First-principles data

Within SevenNet-0 (machine-learned potential), S2 Sn1 (space group P21, No. 4) is found to have an average volume per atom of 31.0 Å3/atom.
Within PBEsol, Bi1 Cs1 F6 Tl2 (space group R3, No. 146) (remark: doubtful: two programs disagree under PBEsol) is found to have an average volume per atom of 22.4 Å3/atom.
Within PBEsol, Li2YRhO4 (space group P2/m) (on the lattice of Li2ScRhO4) (remark: without LO-TO splitting) is found to have a highest phonon wavenumber at q = 0 (without LO–TO splitting) of 588 cm^-1.
Cd1 Sn8 Zn3 (space group Pm-3m, No. 221) was studied in r²SCAN, where its formation energy equals 0.15 eV/atom.
TaMoSi2C4 (space group P3m1) (at 4 GPa) was studied in PBEsol, where its electronic density of states near the Fermi level (within about 0.2 eV) equals 0.417 states/eV per atom.
SrTiO3 (space group R-3) (+3% biaxial strain in the (10-10) plane, other dimensions held) was studied in HSE06, where its calculated band gap equals 5.22 eV. Experimentally, unstrained SrTiO3 (cubic perovskite, Pm-3m) has a band gap of 3.2 eV.
Sb2Se2Te (space group R3m) (-1.2% uniaxial strain along [1-100]) was studied in r2SCAN+D3(BJ), where its average volume per atom equals 28.7 Å3/atom. Experimentally, unstrained Sb2Se2Te (R3m) has a volume of 28.79 Å³/atom (diffraction).
Nb1 S1 Se3 W1 (space group P3m1, No. 156) was studied in GFN1-xTB (tight binding), where its C33 equals 96.48 GPa, its C44 equals 2.19 GPa and its Hill-averaged Poisson ratio equals 0.373.
Within HSE06, Ca2 Co1 Pt3 (space group C2/m, No. 12) is found to have an electronic density of states near the Fermi level (within about 0.4 eV) of 0.382 states/eV per atom and a highest spin magnetic moment among all atomic sites of 2.074 Bohr magnetons.
Hg1 Te6 Zn5 (space group P3m1, No. 156) was studied in PET-MAD-S 1.6+D3(BJ) (machine-learned potential), where its average volume per atom equals 29.0 Å3/atom.
WV4C5 (space group P-6m2) was studied in PBEsol, where its average volume per atom equals 9.3 Å3/atom.
Ag2CuGeS4 (space group I-4) was studied in SevenNet-l3i5 (machine-learned potential), where its formation energy equals -0.22 eV/atom.
Bi1 Cd1 P1 Si1 (space group I212121, No. 24) was studied in HSE06, where its electron band mass equals 0.04 m_e.
Pd3CoAg2 (space group P4/mmm) was studied in r²SCAN, where its electronic density of states near the Fermi level (within about 0.4 eV) equals 0.603 states/eV per atom, its spin polarisation of the electronic states near the Fermi level equals -50.65 %, its maximum phonon frequency at Γ (simulation cell) equals 237.3 cm^-1 and its highest spin magnetic moment among all atomic sites equals 2.299 Bohr magnetons.
Cd1 Se1 (space group P42/mnm, No. 136) was studied in PBEsol (remark: doubtful), where its εs equals 10.3. In experiments on Cd1 Se1 (P63mc), the static permittivity is 10 (300 K).
Within HSE06, MnAu2 (space group Immm) (on the lattice of MnPt2) is found to have an electronic density of states near the Fermi level (within about 0.2 eV) of 0.289 states/eV per atom, a spin polarisation of the electronic states near the Fermi level of -27.39 % and a highest spin magnetic moment among all atomic sites of 4.340 Bohr magnetons. In the lab, unstrained MnAu2 (I4/mmm) shows an ordered moment of 3.5 μB (for Mn).
akimotoite (MgSiO3) (space group R-3, No. 148) was studied in HSE06, where its average volume per atom equals 8.7 Å3/atom. As measured, MgSiO3 (R-3) has a volume of 8.75 Å³/atom (diffraction).
Within MACE-MPA-0 (machine-learned potential), Hf1 Ni5 (space group Cmmm, No. 65) is found to have a formation energy of -0.31 eV/atom.
Within PBEsol, Nb3 V4 (space group I4/mmm, No. 139) is found to have an electronic density of states near the Fermi level (within about 0.2 eV) of 1.667 states/eV per atom, an arithmetic mean of the Voigt and Reuss shear moduli of 17.31 GPa, a Young's modulus E in the Hill approximation of 50.37 GPa, a C11 of 263.5 GPa, a C12 of 146.6 GPa and a C13 of 147.6 GPa.
Within HSE06, Tl3AsO4 (space group P63) is found to have an average volume per atom of 23.8 Å3/atom.
Cu1 La1 Sr1 (space group Cmcm, No. 63) was studied in r²SCAN, where its electronic density of states near the Fermi level (within about 0.2 eV) equals 1.042 states/eV per atom.
Cd1 Te4 Zn3 (space group Pmm2, No. 25) was studied in LDA, where its average volume per atom equals 28.8 Å3/atom.
Within HSE06, WMoO6 (space group R3m) (+1% uniaxial strain along [0001]) is found to have a lowest optical phonon frequency at Γ (imaginary shown as negative) of 28.97 cm^-1.
Se4 Sr1 (space group Cmmm, No. 65) was studied in PBEsol, where its formation energy equals -0.67 eV/atom.